When Sc2Ir5GeB2 (space group P4/mbm) is calculated with PBE, the cell volume per atom is 13.6 Å3/atom. When dimolybdenum nitride (space group I41/amd) is calculated with PBE, the cell volume per atom is 12.1 Å3/atom. Experiment gives it a volume of 11.76 Å³/atom (diffraction). When CrOs4 (space group P63/mmc) is calculated with r2SCAN, the largest site-resolved magnetic moment is 2.43 μB, the magnetization is 0.00 T, the Fermi-level spin polarization magnitude is 0.0 % and the energy advantage of parallel spin alignment over the best alternative arrangement is -154 meV per magnetic atom. When GeSbI2 (space group R-3m) is calculated with r2SCAN+rVV10, the cell volume per atom is 35.0 Å3/atom. We ran r2SCAN on Li2MnReO6 (space group R-3) and found that its cell volume per atom is 9.6 Å3/atom. When TbPt2Zn (space group Fm-3m) is calculated with PBE, the ρ is 13.88 g/cc, the ΔE vs. competing phases is 102 meV atom⁻¹ and the D(EF) is 0.45 per eV per atom. When Mn3Pd4Sn (space group I4/mmm) is calculated with r2SCAN, the heat of formation is -0.49 eV per atom. We ran r2SCAN on LaMg2Ni7B2 (space group R-3m) and found that its net magnetization is 0.00 Bohr magnetons per atom. We ran PBE on samarium aluminate perovskite (NM calculation) and found that its heat of formation is -3.25 eV per atom. Experiment gives SmAlO3 (perovskite, Pnma) a formation enthalpy of -1790 kJ/mol, or -3.7104 eV/atom (298 K). We ran r2SCAN+U on iron tetrafluoride (space group Cmce) and found that its heat of formation is -2.07 eV per atom. When Cu2PO4 (space group I-42m) is calculated with vdW-DF3-opt2 (remark: the magnetic order is undecided), the largest site-resolved magnetic moment is 0.36 μB, the magnetization is 0.14 T, the Fermi-level spin polarization magnitude is 88 % and the energy advantage of parallel spin alignment over the best alternative arrangement is 4.7 meV per magnetic atom. We ran r2SCAN+U on α-molybdenum trioxide (space group Pnma) and found that its heat of formation is -1.87 eV per atom. In the lab, MoO3 (Pnma) shows a formation enthalpy of -180 kcal/mol. When Mn4O5 (space group P21/m) is calculated with r2SCAN, the cell volume per atom is 11.2 Å3/atom. When RbFeSi2O6 (space group Fdd2) is calculated with PBE, the cell volume per atom is 17.4 Å3/atom. We ran r2SCAN on Ta5Nb6Re3Os4 (space group Cmmm) and found that its net magnetization is 0.00 Bohr magnetons per atom. When MgNi11 (space group Immm) is calculated with r2SCAN, the ρ is 8.49 g/cc, the ΔE vs. competing phases is 46 meV atom⁻¹, the E_coh is 4.40 eV per atom and the D(EF) is 1.07 per eV per atom. We ran r2SCAN on Mn3Cu4Au2Al3 (space group P-3m1) and found that its net magnetization is 0.99 Bohr magnetons per atom. When Li2Po (space group Fm-3m) is calculated with PBE, the ρ is 4.88 g/cc and the E_coh is 2.73 eV per atom. We ran PBE on K2Ga3 (space group I4/mmm) and found that its cell volume per atom is 28.7 Å3/atom. We ran HSE06 on Na2PdS2 (space group Cmc21) and found that its computed Eg^dir is 2.59 eV. We ran r2SCAN on CaMn2N2 (space group Immm) and found that its ρ is 4.46 g/cc and its E_coh is 4.42 eV per atom. We ran HSE06 on LiBe(CO3)F (space group P31c) and found that its computed Eg^dir is 8.50 eV, its ρ is 1.89 g/cc and its ΔE vs. competing phases is -4 meV atom⁻¹. When K2NiBr6 (space group Fm-3m) is calculated with r2SCAN+rVV10, the heat of formation is -1.09 eV per atom. We ran PBE on lithium tungstate (space group R3) and found that its computed band-gap energy is 5.01 eV. Experimentally, Li2WO4 (R-3) has an optical gap of 3.5 eV (indirect-transition Tauc fit, Kubelka-Munk Tauc plot). We ran PBEsol on PbB2O3F2 (space group Iba2) and found that its net magnetization is 0.00 Bohr magnetons per atom. When LuNi4SnB (space group F-43m) is calculated with r2SCAN, the ρ is 8.91 g/cc, the ΔE vs. competing phases is 358 meV atom⁻¹, the E_coh is 4.72 eV per atom and the D(EF) is 0.26 per eV per atom. We ran PBE on FeCoBeP (space group P4/nmm) and found that its largest site-resolved magnetic moment is 0.27 μB, its magnetization is 0.07 T, its Fermi-level spin polarization magnitude is 31 % and its energy advantage of parallel spin alignment over the best alternative arrangement is -0.2 meV per magnetic atom. We ran r2SCAN on EuSb3O8 (space group C2) and found that its largest site-resolved magnetic moment is 6.05 μB, its magnetization is 0.46 T, its Fermi-level spin polarization magnitude is 95 % and its energy advantage of parallel spin alignment over the best alternative arrangement is 1 meV per magnetic atom. We ran derived from PBEsol and from the RPA on formation and cohesion (on PBE's orbitals) on fcc palladium hydride and found that its RPA correction to the formation energy is 0.16 eV per atom. We ran HSEsol on ordered Sr0.25Ca0.75S (space group Pm-3m) and found that its heat of formation is -2.35 eV per atom. When sodium lutetium tungstate (space group P-3m1) is calculated with r2SCAN, the ρ is 5.84 g/cc, the ΔE vs. competing phases is 59 meV atom⁻¹ and the E_coh is 6.33 eV per atom. When rhenium hexafluoride (space group C2/c) is calculated with r2SCAN+rVV10, the cell volume per atom is 13.3 Å3/atom.